Computed values

crystal & symmetry & system & method & remark & result & lab value \\
\hline
rubidium niobate & P4mm & - & HSE06 hybrid DFT & - & average volume per atom 16.5 A^3/atom & RbNbO3 (P-1): volume = 17.24 Å³/atom (diffraction) \\
intermetallic Mg$_3$Ca & P6$_3$/mmc & - & r2SCAN meta-GGA & - & ρ$_{ab}$ (phonon-limited, 300 K) 12.20 μΩ·cm; c-axis resistivity due to electron-phonon scattering at 300 K 14.97 μΩ·cm; electron-phonon interaction constant lambda 0.301; electronic mean free path at T = 300 K 11.34 nm & - \\
intermetallic NbPd$_2$ & Immm & - & TM & - & density of states N(E) averaged over approximately E$_F$ ± 0.2 eV 0.619 states/eV per atom; ⟨v$_F$⟩ 5.482 10⁵ m/s & - \\
AlNaPH & P6$_3$mc & at 5 GPa & GGA-PBEsol & without LO-TO splitting & highest Γ-point phonon frequency 1684 cm^-1 & - \\